First-principles data

We ran GLLB-SC on Ti2ZrPb3O9 (Pmm2, No. 25) (-1% equibiaxial strain in (001)) and found that its calculated energy band gap is 3.65 eV.

We ran SCAN on rock-salt tin monophosphide and found that its calculated energy band gap is 0.00 eV.

When a 2D slab of TiZrSeS3O2 (in-plane strain: +2%, biaxial) is calculated with GGA-PBEsol, the calculated energy band gap is 0.85 eV.

When TaSc (P-3m1, No. 164) (using the TiTa cell parameters) is calculated with GGA-PBE, the calculated energy band gap is 0.00 eV.

When unstrained InTe (tetragonal TlSe-type, I4/mcm) is measured, the band gap is 0.4 eV (77 K, scanning tunnelling spectroscopy). When indium monotelluride (P63/mmc, No. 194) (using the InSe cell parameters) is calculated with HSEsol, the calculated energy band gap is 0.49 eV.

When a sheet of Sn2S3Se is calculated with HSE06@PBE, the calculated energy band gap is 1.00 eV.

We ran HSE06@PBE on AlSr3As3 (Cmce, No. 64) (-4.5% [100] uniaxial strain, lateral dimensions fixed) and found that its calculated energy band gap is 1.63 eV.

Experiment gives MgCl2 (R-3m) a band gap of 9.2 eV. We ran HSE03 on α-magnesium chloride and found that its calculated energy band gap is 6.75 eV.

We ran DFT-LDA on HfWS2Se2 (Pm, No. 6) (using the WMoS2Se2 cell parameters) and found that its calculated energy band gap is 0.00 eV.

We ran GGA-PBEsol on PZT 50/50 (Pmm2, No. 25) (-0.75% equibiaxial strain in (001)) and found that its calculated energy band gap is 2.28 eV.

We ran GGA-PBEsol on BeCd2PbSe4 (Pmm2) (on the lattice of BeCd2HgSe4) and found that its calculated energy band gap is 0.69 eV.

When SnAgLi2 (Fm-3m, No. 225) is calculated with WC+SOC, the calculated energy band gap is 0.00 eV.